DFT results

According to r²SCAN+rVV10, A15 V3Sn in Pm-3n has a cohesion energy of 4.73 eV/atom.

According to optB88-vdW, monoclinic lithium carbonate has a cell volume per atom of 10 Å³ per atom. In experiments on it, the volume is 9.74 Å³/atom (diffraction).

According to DFT-PBEsol, B1 manganese(II) oxide (remark: in its own antiferromagnetic order) has a total magnetic moment per atom of 0.0 Bohr magnetons per atom.

According to revPBE, cubic perovskite barium iridate has an enthalpy of formation of -1.3 eV/atom.

According to BEEF-vdW, YLF (YLF) has a computed minimum direct energy gap of 8.18 eV. As measured, it has a band gap of 10.5 eV.

According to revPBE+D3, SrAuSi3 in I4mm has a length of lattice vector a of 4.345 angstrom and a c-axis lattice parameter of 9.851 angstrom. In experiments on SrAuSi3 (I4mm), a = 4.409, c = 9.947 Å.

According to vdW-DF-cx, CsCl-type zirconium cobalt has a total magnetic moment per atom of 0.0 Bohr magnetons per atom.

According to r²SCAN+rVV10, wakefieldite (cerium vanadate) has a cohesion energy of 6.71 eV/atom.

At the vdW-DF2 level, HfMo2 in Fd-3m shows an enthalpy of formation of -0.1 eV/atom. As measured, it has a formation enthalpy of -0.06633 eV/atom (powder, high-temperature direct synthesis calorimetry).

According to revPBE+D3, hexagonal hafnium diboride has an enthalpy of formation of -1.1 eV/atom. Experimentally, it has a formation enthalpy of -334.7 kJ/mol (hexagonal, 298 K).

At the DFT-PBE level, Eu3S4 in I-43d shows an enthalpy of formation of -1.9 eV/atom.

According to vdW-DF2, δ-titanium hydride has a length of lattice vector a of 4.512 angstrom. In the lab, it shows a = 4.454 Å (CaF2 type).